At the PET-MAD-S 1.6 (machine-learned potential) level, Au1 Pd1 Ti2 (Pmm2, #25) (-0.75% uniaxial strain along [001]) shows an average volume per atom of 16.0 Å³/atom.

According to r2SCAN, ordered Ta0.4Nb0.6N (C2/m, #12) (at 8 GPa) has a near-Fermi-level density of states (DOS, window half-width ≈ 0.2 eV) of 0.370 states/eV per atom.

At the PW91 level, cubic lanthanum cobaltite (at 1.5 GPa) shows a calculated Eg of 0.00 eV. In experiments on LaCoO3 (rhombohedral distorted perovskite, R-3c) at ambient pressure, the band gap is 0.6 eV.

At the PBEsol level, Bi1 Br6 Cu1 K2 (Fm-3m, #225) (on the lattice of K2CuBiI6) shows an orientationally averaged effective hole mass (harmonic average) of 0.583 mₑ.

According to PBE, C1 Si3 (P3m1, #156) has a near-Fermi-level density of states (DOS, window half-width ≈ 0.2 eV) of 0.213 states/eV per atom and an average Fermi velocity of 5.152 10⁵ m/s.

At the PBEsol level, RuMoN2 (R-3m) (at 4 GPa) shows a near-Fermi-level density of states (DOS, window half-width ≈ 0.2 eV) of 0.662 states/eV per atom and an average Fermi velocity of 4.814 10⁵ m/s.

According to GW (G₀W₀@LDA), F1 N1 Sn1 (F-43m, #216) has a calculated Eg of 1.04 eV.

At the PET-OMat-S (machine-learned potential) level, Co2 Ni1 Ru3 (Cmmm, #65) (remark: without LO-TO splitting) shows a highest optical phonon frequency at Γ of 240 1/cm.

At the PET-MAD-S 1.6 (machine-learned potential) level, Ag1 Mg1 N1 (Pnma, #62) (-1.6% uniaxial strain along [100]) shows an average volume per atom of 13.2 Å³/atom.

At the PBE level, fcc nickel (-0.75% uniaxial strain along [110]) shows a calculated Eg of 0.00 eV. Experimentally, unstrained Ni (Fm-3m) has a band gap of 0 eV (a metal, no gap).

According to PET-OMAD-S (machine-learned potential), LiCuSb (P63mc) has a bulk modulus B of 66 GPa.

At the LDA level, ordered MoS1.5Te0.5 (Imm2, #44) (remark: doubtful: the gap is so narrow that the bands may be inverted) shows a me* of 0.61 mₑ.

According to PBE+U, Ni6OF11 (Amm2) has a ΔHf of -2.19 eV/atom.

At the PBEsol level, C2 Hf1 N3 Nb2 Zr2 (Imm2, #44) shows an average volume per atom of 11.5 Å³/atom.

According to PBE, Hg3 S2 Se1 (P3m1, #156) (at 2 GPa) (remark: without LO-TO splitting) has a highest optical phonon frequency at Γ of 267 1/cm.

At the PBEsol level, C4 Ta3 W1 (R-3m, #166) (at 20 GPa) shows a relative volume change of -4.904 %.

At the PBEsol level, Hf2 Na1 O6 Sc1 (Pmm2, #25) (at 1.5 GPa) (remark: doubtful) shows a shortest Hf nearest-neighbour distance of 1.967 angstrom.

At the r2SCAN level, ordered Sc0.25In0.5Al0.25N (P-42m, #111) shows a static dielectric constant ε0 of 11.0.

At the PBEsol level, Al1 Cu1 Ti2 (P4/mmm, #123) (on the lattice of Pt2CuAl) shows a near-Fermi-level density of states (DOS, window half-width ≈ 0.2 eV) of 1.135 states/eV per atom and an average Fermi velocity of 2.366 10⁵ m/s.

According to LDA (VWN), Au1 Mn1 Ni2 (Pmm2, #25) has a near-Fermi-level density of states (DOS, window half-width ≈ 0.2 eV) of 0.987 states/eV per atom, an average Fermi velocity of 2.332 10⁵ m/s, a near-EF spin polarization of -42.78 % and a maximum atom-resolved spin moment of 3.394 μ_B.

At the PBE level, Ga1 N3 Sc1 Y1 (P3m1, #156) (+1.5% biaxial strain in the (0001) plane) shows a length of lattice vector a of 3.317 angstrom, a cell length c of 7.721 angstrom, a ρ of 5.544 g/cm3, an average distance from each atom to its closest neighbor of 2.283 angstrom, a shortest Sc nearest-neighbour distance of 2.262 angstrom and a longest center-to-vertex distance in the Sc coordination polyhedron of 2.328 angstrom.

According to GFN1-xTB (tight binding), Ge3 Si7 Sn4 (Imm2, #44) (+1% uniaxial strain along [010]) has a ΔE vs. the undeformed cell of 0.594 meV per atom and an applied uniaxial stress (σ > 0 for tension) of 0.706 GPa.

At the MACE-MPA-0+D3(BJ) (machine-learned potential) level, ordered In0.5GaAl0.5O3 (R3, #146) (R3 order with 23% unlike pairs) shows an average volume per atom of 10.2 Å³/atom.

According to PBE, Co1 Fe1 Mn2 (Pmm2, #25) (remark: doubtful) has a near-Fermi-level density of states (DOS, window half-width ≈ 0.2 eV) of 1.176 states/eV per atom, an average Fermi velocity of 2.697 10⁵ m/s, a directionally averaged bare plasma frequency of 5.345 eV and a direction-averaged ρλ of 5.791 10⁻¹⁶ Ω m².

At the SevenNet-l3i5 (machine-learned potential) level, AlNbO4 (aluminum niobate) (P21, #4) shows a VRH shear modulus G of 86.73 GPa, a Hill-averaged Young's modulus of 227.6 GPa, a ν_VRH of 0.312, a polycrystalline longitudinal sound velocity of 7.981 km/s, an aggregate shear-wave velocity VS of 4.171 km/s and a Debye temperature (elastic) of 640.4 K.

According to HSEsol, TiO2 (P42/nmc) (on the lattice of HfO2) has a calculated Eg of 3.12 eV. Experimentally, unstrained TiO2 (phase not stated) has a band gap of 3.0 eV (298 K).

At the HSE03 level, spinel CuV2S4 shows a calculated Eg of 0.00 eV. When it is measured, the band gap is 0 eV (spinel, a metal, no gap).

At the LDA level, fluorite-type Al2Cu (Fm-3m, #225) shows a near-Fermi-level density of states (DOS, window half-width ≈ 0.2 eV) of 0.281 states/eV per atom and an average Fermi velocity of 11.50 10⁵ m/s.

At the PBE level, ordered SrZr0.5Ti0.5O3 (I4/m, #87) (+1.5% biaxial strain in the (110) plane) shows a ΔE vs. the undeformed cell of 6.003 meV per atom and an average in-plane stress (tensile positive) of 4.845 GPa.

According to PBE, N2 O1 Zr2 (P21/m, #11) (+1.5% biaxial strain in the (001) plane) has a length of lattice vector a of 4.387 angstrom, a b-axis lattice constant of 3.530 angstrom, a cell length c of 8.671 angstrom, a ρ of 5.715 g/cm3, an average distance from each atom to its closest neighbor of 2.104 angstrom and a shortest Zr nearest-neighbour distance of 2.034 angstrom.

At the GLLB-SC level, ordered Na2AuSb0.5As0.5 (Amm2, #38) (+1.5% biaxial strain in the (100) plane) shows an orientationally averaged effective hole mass (harmonic average) of 0.583 mₑ.

At the WC level, Ga2 Hf1 Ni2 Sr1 (Imm2, #44) (at 0.5 GPa) shows a near-Fermi-level density of states (DOS, window half-width ≈ 0.2 eV) of 0.687 states/eV per atom.